Calculated properties

Task: estimate the GFN1-xTB (tight binding) result for rutile ruthenium oxide (biaxially strained by -1% in the (001) plane).
Answer: strain energy 1.809 meV atom⁻¹ and ⟨σ∥⟩ (tension positive) -3.121 GPa

Task: estimate the PBE+U result for Cr3O8Sr2Y (space group P4/mmm, No. 123).
Answer: cell length a 3.910 Å and c 11.67 Å

Task: estimate the rVV10 result for PdS4Ti (space group P2/m, No. 10) (remark: without LO-TO splitting).
Answer: highest phonon wavenumber at q = 0 (without LO–TO splitting) 318 cm-1

Task: estimate the DFT-r2SCAN result for cadmium metastannate (space group R32, No. 155) (remark: doubtful).
Answer: harmonic average of the effective mass of holes over crystal directions 1.740 mₑ

Task: estimate the DFT-PBEsol result for ScAsSe2Te (space group R3m) (remark: doubtful: it includes the strain energy of another functional's geometry).
Answer: E_f -0.73 eV/atom

Task: estimate the PBE+D3(BJ) result for MoSSe3Ta (space group P3m1, No. 156).
Answer: E_f -0.80 eV/atom

Q: What does PBE+U give for BGdO5Si (space group P3_121, No. 152)?
A: The cell length a is 6.712 Å and the c is 6.758 Å.

Task: estimate the DFT-HSE06 result for Ga2O6ScY (space group P2_1/c, No. 14) (biaxially strained by -3% in the (001) plane).
Answer: calculated minimum direct energy gap 4.214 eV

Task: estimate the DFT-PBE result for zinc metasilicate (space group R32, No. 155) (uniaxial [0001] strain of +1.2%).
Answer: volume per atom 9.3 Å³ per atom
In the lab, unstrained ZnSiO3 (C2/c) shows a volume of 11.05 Å³/atom (diffraction).

Task: estimate the DFT (LDA) result for AgHf2IrSn2 (space group R3m, No. 160) (+1.6% axial strain along [1-100] at fixed cross-section).
Answer: average distance from each atom to its closest neighbor 2.681 Å, minimum first-shell distance around Sn 2.704 Å and longest Sn–neighbour distance in the first coordination sphere 3.159 Å

Q: What does AM05 give for KLiSnN2 (space group P-4m2)?
A: The average electron effective mass is 0.22 mₑ.

Q: What does DFT-r2SCAN give for AlMgMo4 (space group C2/m, No. 12) (ε_biax = +2.4% in the (001) plane, all other strains zero)?
A: The electronic density of states near the Fermi level (within about 0.2 eV) is 0.678 states/eV per atom, the strain energy is 19.00 meV atom⁻¹ and the ⟨σ∥⟩ (tension positive) is 7.863 GPa.

Q: What does DFT-r2SCAN give for AuScSi (space group P-6m2, No. 187) (biaxially strained by -1.5% in the (0001) plane)?
A: The cell length a is 4.160 Å, the c is 6.962 Å, the density ρ is 8.595 g/cc, the average distance from each atom to its closest neighbor is 2.581 Å, the minimum first-shell distance around Si is 2.467 Å and the longest Si–neighbour distance in the first coordination sphere is 3.162 Å.
Measurements on unstrained AuScSi (P-6m2) find a = 4.212 Å (single crystal, single-crystal diffractometry).

Q: What does DFT-r2SCAN give for In2N4ScY (space group Cm, No. 8)?
A: The harmonic average of the effective mass of holes over crystal directions is 0.572 mₑ.

Task: estimate the DFT-PBEsol result for ordered AlAs0.75Sb0.25 (space group R3m, No. 160).
Answer: lowest zone-center optical phonon frequency (negative if imaginary) 45.86 cm-1

Task: estimate the DFT-PBE result for ordered Mg0.5Zn0.5Se (space group P3m1, No. 156).
Answer: volume per atom 25.2 Å³ per atom

Q: What does PET-OMat-S (machine-learned potential) give for LiNbCl6 (space group R-3) (-1.6% uniaxial strain along [0001])?
A: The strain energy is 0.505 meV atom⁻¹ and the uniaxial tensile stress (negative in compression) is -0.396 GPa.

Task: estimate the MACE-MPA-0 (machine-learned potential) result for Li2Ni3O8Sb (space group R-3m, No. 166) (biaxially strained by +3% in the (0001) plane).
Answer: volume per atom 10.9 Å³ per atom

Q: What does PET-OMAD-S (machine-learned potential) give for As3GaIn2 (space group Imm2, No. 44) (lattice parameters set to In2GaSb3 values)?
A: The lowest zone-center optical phonon frequency (negative if imaginary) is 59.89 cm-1.

Task: estimate the DFT-PBEsol result for Hg3Pb2S5 (space group I-4m2, No. 119) (biaxially strained by -3% in the (001) plane).
Answer: strain energy 4.821 meV atom⁻¹ and ⟨σ∥⟩ (tension positive) -0.898 GPa

Task: estimate the DFT-PBEsol result for CaCuF4 (space group I4/mcm, No. 140).
Answer: maximum local spin moment 0.712 μ_B

Q: What does revPBE give for FePd3 (space group P4/mmm, No. 123) (lattice parameters set to FeCo3 values)?
A: The magnetic moment per atom is 0.75 μB per atom.
When unstrained FePd3 (Cu3Au type, Pm-3m) is measured, the saturation moment per atom is 1.09 μB (0 K, ordered state).

Q: What does DFT-r2SCAN give for FePt2Ni (space group P4/mmm)?
A: The magnetic moment per atom is 1.28 μB per atom.

Task: estimate the DFT-r2SCAN result for O6SnSr2Ti (space group P4/mmm, No. 123).
Answer: cell length a 5.638 Å, c 4.003 Å, density ρ 5.713 g/cc, average distance from each atom to its closest neighbor 2.138 Å, minimum first-shell distance around Sn 2.001 Å and longest Sn–neighbour distance in the first coordination sphere 2.040 Å